* CaCdO2 (Pnma): SCAN+rVV10 volume 13.6 Å³/atom
* In4Al2P3Sb3 (P3m1), [11-20] axis strained uniaxially by +0.8%: r2SCAN+D3(BJ) volume 28.1 Å³/atom
* Sn2S3 (C2/m): rVV10 (remark: doubtful: it relaxed to a cell whose proportions differ from the given one's by over 8%) volume 24.0 Å³/atom [lab value: Sn2S3 (Pnma): volume 23.34 Å³/atom (diffraction)]
* BeZn2 (I4/mmm): PET-OMat-S (machine-learned potential) volume 12.6 Å³/atom
* HfSiC2 (Pmc21), (001) biaxial strain, ε = -2.4%: DFT-r2SCAN volume 12.5 Å³/atom
* ZrTiSe2S2 (P2/m): HSE06+D3(BJ) volume 20.8 Å³/atom
* Mg3CdO4 (Pmmm): PET-OMat-S+D3(BJ) (machine-learned potential) volume 10.5 Å³/atom
* ZnSnN2 (R-3m): DFT-PBEsol volume 11.1 Å³/atom
* α-quartz SiO2 (P3221): DFT-r2SCAN volume 12.6 Å³/atom [lab value: volume 12.55 Å³/atom (diffraction)]
* Al6N5P (P31m): r2SCAN+rVV10 volume 11.6 Å³/atom
* MgHgTe2 (P-4m2): SG4 volume 33.9 Å³/atom
* Mg2GeO4 (Fd-3m), -1% biaxial strain in the (001) plane: rigid-ion Morse (force field) volume 10.3 Å³/atom [lab value: unstrained Mg2GeO4 (Fd-3m): volume 10.01 Å³/atom (diffraction)]
* Ni2CuSn (I4/mmm), (001) biaxial strain, ε = +2%: r2SCAN+rVV10 volume 12.8 Å³/atom [lab value: unstrained Ni2CuSn (Fm-3m): volume 13.05 Å³/atom (diffraction)]
* CdZn2Te3 (Cc): DFT-r2SCAN volume 30.6 Å³/atom
* AuAgSn (P4/nmm): vdW-DF-C09 volume 20.2 Å³/atom
* GaAl4N5 (I-4), at 10 GPa: rMS-RPBEl volume 10.3 Å³/atom
* BiInO3 (Pna21), -1.2% biaxial strain in the (001) plane: SevenNet-l3i5 (machine-learned potential) volume 14.5 Å³/atom [lab value: unstrained BiInO3 (Pna21): volume 13.99 Å³/atom (diffraction)]
* InGa2AlP4 (P3m1): DFT-PBEsol volume 21.5 Å³/atom
* LaGaAl3 (Fmm2): DFT-HSE06 volume 20.7 Å³/atom
* Pb3Sn2S3Se2 (R3m): revPBE0+SOC volume 28.1 Å³/atom
* Pb4CdSTe4 (R-3m), +2% uniaxial strain along [1-100]: DFT-r2SCAN volume 31.9 Å³/atom
* CsAuCdTe2 (Cmme): DFT (LDA) volume 33.5 Å³/atom
* MgAg2Al2 (C2/m), pressurized to 4.5 GPa: DFT-HSE06 volume 16.8 Å³/atom
* In2Ga4AsP3Sb2 (C2): PET-OMAD-S (machine-learned potential) volume 24.8 Å³/atom
* Mo3Zn (Pm-3n): mBEEF volume 14.7 Å³/atom
* CaAgRhH6 (F-43m): PET-OMat-S (machine-learned potential) volume 9.7 Å³/atom
* YV2Ga2 (I4/mmm), pressurized to 10 GPa: r2SCAN+SOC volume 16.2 Å³/atom
* VCr2W3Pt6 (C2/m): DFT-PBEsol volume 14.4 Å³/atom
* scheelite-type ScVO4, (001) biaxial strain, ε = -1.5%: SG4 volume 10.2 Å³/atom [lab value: unstrained ScVO4 (I41/amd): volume 11.79 Å³/atom (296 K, diffraction)]
* TaNb5C3 (R3): DFT-r2SCAN volume 14.1 Å³/atom
* In2Te5 (C2/m): rVV10 volume 35.6 Å³/atom [lab value: In2Te5 (C2/c): volume 35.19 Å³/atom (diffraction)]
* Sn2O3 (P21/c): DFT-r2SCAN volume 14.0 Å³/atom